DFT results

compound, symmetry, system, theory, remark, result, measured
MgHf2O5, Cmcm, -, TPSS, doubtful: it includes the strain energy of another functional's geometry, ΔE_f -3.38 eV atom⁻¹, -
trigonal Se, -, [11-20] axis strained uniaxially by -1.5%, PBE+D3(BJ), without LO-TO splitting, maximum zone-center phonon frequency (no LO-TO splitting) 203 cm-1, "unstrained Se (trigonal, P3121): highest zone-centre phonon = 233 cm⁻¹ (vibrational spectroscopy)"